Calculated properties

compound & space group & system & experiment & functional & volume per atom [Å³/atom] \\
\hline
cubic TiC & - & +2% (111) biaxial strain & unstrained TiC (Fm-3m): volume = 10.13 Å³/atom (diffraction) & GFN1-xTB (tight binding) & 10.0 \\
AlGa$_3$N$_4$ & Cm, No. 8 & - & - & PET-OMat-S+D3(BJ) (machine-learned potential) & 11.2 \\
Mo$_2$VHfN$_4$ & Pmm2, No. 25 & - & - & r2SCAN & 10.0 \\
AlBN$_2$ & P$\bar{4}$m2, No. 115 & - & - & LDA & 7.9 \\
SiSn & R3m & - & - & SevenNet-0 (machine-learned potential) & 27.7 \\
Cd3HgZnSe5 & Cm & Cm order with 67% unlike pairs & - & PET-OMAD-S (machine-learned potential) & 27.0 \\
tetragonal LaC$_2$ & - & - & volume = 16.95 Å³/atom (diffraction) & r2SCAN & 17.1 \\
Mo$_2$WNbSe$_8$ & Imm2, No. 44 & -0.75% (010) biaxial strain & - & PBE+D3(BJ) & 19.8 \\
MnS & P6$_3$/mmc, No. 194 & under 5 GPa pressure & MnS (F-43m) at ambient pressure: volume = 21.95 Å³/atom (diffraction) & PBE & 14.5 \\
AuCu3-type ScIn3 & Pm-3m & - & volume = 22.18 Å³/atom (diffraction) & LDA & 21.3 \\
Ga$_3$Zn$_3$Pt$_4$ & P2/m, No. 10 & +2.4% (001) biaxial strain & - & PBE & 17.0 \\
EuY2S4 & I-42d & - & - & PBE+U & 21.9 \\
SnK$_2$GeCl$_6$ & Pm, No. 6 & - & - & PET-MAD-S 1.6 (machine-learned potential) & 30.4 \\
Ru$_2$TiLaO$_6$ & R3, No. 146 & - & - & PBE & 12.0 \\
thortveitite (Sc2Si2O7) & C2/m & -2% biaxial strain in the (001) plane & unstrained Sc2Si2O7 (C2/m): volume = 11.47 Å³/atom (diffraction) & PBE & 11.6 \\
Ti$_2$NbSi$_6$ & C222, No. 21 & - & - & PBE & 14.4 \\